Calculated properties

Crystal; Space group; Case; expt.; Method; Result
K3P; P63/mmc, #194; gap: G0W0, wavelength: 589, thickness: 500; -; r²SCAN+rVV10 with independent particles and G0W0's gap; "polarization anisotropy of the absorption onset 0.17 eV; absorption coefficient at 589 nm 10.83 per μm; photovoltaic efficiency limit for an absorber thickness of 500 nm 29.3 %; ε∞ (IPA) 5.69"
As3HfLa3Sb2; P63/mcm, #193; -; -; r2SCAN; "crystallographic density Dx 7.40 g cm⁻³; formation energy with respect to competing phases 17 meV/atom; cohesive energy 4.94 eV/atom; DOS at EF 0.27 per eV per atom"
NaYBeF6; P21/m; -; -; r2SCAN; formation enthalpy -3.82 eV/atom
CaLa2P2; I4/mmm, #139; -; -; r2SCAN; "site magnetic moment (max.) 0.02 μ_B; spontaneous magnetization 0.02 T; absolute spin polarisation at the Fermi level 56 %; FM stabilisation energy against the most favourable competing order 4 meV per magnetic atom"
Ge; P-6m2, #187; -; Ge (Fd-3m): volume = 22.63 Å³/atom (diffraction); r2SCAN; cell volume per atom 23.0 A^3/atom
high-pressure cubic F2Pd; -; transition: Néel; -; r²SCAN fit to orders, mean field; T_N^MF (total-energy mapping) 165 K
Fe2IrNi; P4/mmm, #123; -; -; r2SCAN; "crystallographic density Dx 11.96 g cm⁻³; formation energy with respect to competing phases 66 meV/atom; cohesive energy 5.38 eV/atom; DOS at EF 0.82 per eV per atom"
GaLiO2; Pna21, #33; -; -; r2SCAN; formation enthalpy -2.22 eV/atom
Lu4ZrTl3; I4/mcm; -; -; r2SCAN; net spin moment 0.00 μ_B/atom
Fe3Ge2NaO8; Pmna, #53; -; -; r²SCAN+U; net spin moment 0.00 μ_B/atom
β-ZrSi; Cmcm; -; -; PBE; bulk modulus B 143 GPa
As4BrKO6; P6/mmm, #191; -; -; DD-r²SCANH with spin-orbit coupling; calculated electronic band gap 5.39 eV
La2TeBr2; R-3m; -; -; r²SCAN+rVV10; "crystallographic density Dx 5.49 g cm⁻³; formation energy with respect to competing phases 37 meV/atom; cohesive energy 4.73 eV/atom; DOS at EF 0.45 per eV per atom"
Cl2Ge2H3I; P1, #1; -; -; rev-vdW-DF2; crystallographic density Dx 3.13 g cm⁻³
Cl3CsTi; P63/mmc, #194; -; -; r2SCAN; "crystallographic density Dx 3.37 g cm⁻³; formation energy with respect to competing phases -49 meV/atom; cohesive energy 3.93 eV/atom"
Sr2MgO2Cl2; P21/m; -; -; r²SCAN+rVV10; cell volume per atom 19.0 A^3/atom
F5NaV2; Imm2, #44; -; -; r²SCAN+U; cell volume per atom 12.5 A^3/atom
wurtzite BeO; -; -; band gap = 10.63 eV (wurtzite, 77 K, direct); HSE06; calculated electronic band gap 9.58 eV
B2C; P4/mbm, #127; -; -; DD-RSH-CAM; calculated electronic band gap 3.55 eV
CaMgSi; Pnma, #62; -; -; r2SCAN; formation enthalpy -0.50 eV/atom
PrRe2Si2; Imma; -; -; PBE; "crystallographic density Dx 10.31 g cm⁻³; formation energy with respect to competing phases -22 meV/atom; DOS at EF 0.39 per eV per atom"
Li2NaP3Zn3; R3m, #160; -; -; r2SCAN; formation enthalpy -0.56 eV/atom
ScVSi; P4/nmm; -; -; r2SCAN; "crystallographic density Dx 4.14 g cm⁻³; formation energy with respect to competing phases 2 meV/atom; cohesive energy 5.14 eV/atom; DOS at EF 0.50 per eV per atom"
wurtzite LiBr; P63mc; -; LiBr (rocksalt, Fm-3m): bulk modulus = 23.8 GPa (293 K); PBE; bulk modulus B 19 GPa
MnNb3N3; Pm-3m; -; -; r2SCAN; "site magnetic moment (max.) 3.60 μ_B; spontaneous magnetization 0.58 T; absolute spin polarisation at the Fermi level 12 %; FM stabilisation energy against the most favourable competing order 77 meV per magnetic atom"
CrF2; I4/mmm; -; CrF2 (P21/c): density = 3.79 g/cm³ (298 K), cohesive energy = 4.75 eV per atom (heats of formation); r2SCAN; "crystallographic density Dx 0.64 g cm⁻³; formation energy with respect to competing phases 242 meV/atom; cohesive energy 4.27 eV/atom"
B4Ir3OsY2; C2, #5; -; -; PBE; "shear modulus of elasticity 44 GPa; Young modulus 124 GPa"
Cu2O4SrZn; I4mm, #107; -; -; HSE06; cell volume per atom 13.5 A^3/atom
BCuS2; I-42d, #122; -; -; PBEsol; crystallographic density Dx 4.18 g cm⁻³
Al8Fe4Ni; I4/mmm, #139; -; -; r2SCAN; formation enthalpy -0.31 eV/atom
Be2LuNiSi; I4mm, #107; -; -; r2SCAN; "crystallographic density Dx 6.96 g cm⁻³; formation energy with respect to competing phases 163 meV/atom; cohesive energy 4.66 eV/atom; DOS at EF 0.37 per eV per atom"
MgO12Rb2Sb4; C2/m, #12; -; -; r²SCAN+rVV10; formation enthalpy -1.86 eV/atom